PBEsol predicts that 4H-carborundum (+2.4% equibiaxial strain in (0001)) has a computed direct gap Eg,dir of 3.151 eV. Experimentally, unstrained SiC (3C, F-43m) has a smallest direct gap of 6.0 eV (298 K).

HSE06@PBE gives alpha-Si3N4 [P31c] (+1% biaxial strain in the (0001) plane, other dimensions held) a computed direct gap Eg,dir of 6.043 eV. Experiment gives unstrained Si3N4 (P31c) an optical gap of 5.6 eV (powder, diffuse reflectance edge).